formula	space group	system	experiment	functional	computed smallest direct gap [eV]
Ga<sub>3</sub>Te<sub>2</sub>Se	Cm, #8	isolated sheet, number of layers: 2	Ga3Te2Se (alloy, C2/m): band gap 1.78 eV (nanostructure, room-temperature photoluminescence)	DFT (LDA)	1.384
Sn<sub>3</sub>Ge<sub>3</sub>SeS<sub>2</sub>Te<sub>3</sub>(010) surface	Cm, #8	6.2 Å slab	-	DFT-PBE	0.555
cubic aluminium phosphide(110) surface	-	13.5 Å slab	bulk AlP (F-43m): smallest direct gap 3.56 eV (300 K)	DFT-HSE06	2.155
orthorhombic magnesium silicon nitride(100) surface	-	7.9 Å slab	MgSiN2 (Pna21): smallest direct gap 6.35 eV (film, optical transmittance)	PBE0@PBE	4.277
rock-salt KCl	Fm-3m	(110) surface, 8.8 Å film	bulk KCl (Fm-3m): band gap 8.7 eV (single crystal, direct)	HSE06@PBE	5.615
O<sub>3</sub>I	P-1, #2	isolated sheet, number of layers: 2	-	PBE0@PBE	4.061
Cs<sub>2</sub>BrI(110) surface	P4/mmm, #123	9.3 Å slab	-	PBE+SOC	3.333
SnSi2	I-4m2	(100) surface, 4.1 Å film, hydrogen-capped	-	SCAN	1.568
magnesia(001) surface	-	4.2 Å slab	bulk MgO (rock salt, Fm-3m): band gap 7.7 eV	DFT (LDA)	3.358
ceria (cerium dioxide)	-	(111) facet, 9.3 Å slab	bulk CeO2 (fluorite, Fm-3m): smallest direct gap 3.37 eV (powder, diffuse reflectance)	DFT-PBEsol	1.990
PbSnS<sub>2</sub>	-	film, in (110) orientation,, slab thickness ca. 12 Å, Miller indices {100} in the underlying cubic lattice, Mg substitution at the outermost Pb positions	-	DFT (LDA)	1.097
In2Al3P4As	Imm2	(100) surface, 8.0 Å film	-	HSE06@PBE	2.055
laurionite-type HPbOBr	-	-	-	DFT-PBEsol	3.071
rock-salt RbH	Fm-3m	(110) surface, 16.8 Å film	bulk RbH (Fm-3m): optical gap 4.91 eV (at an unstated temperature, by optical transmission)	TPSS	3.030
GaIn<sub>3</sub>Te<sub>2</sub>Se<sub>2</sub>	Cm, #8	-	-	PBE0@PBE	1.164
HfZrO4	P21	(100) surface, 15.3 Å film	-	WC	3.393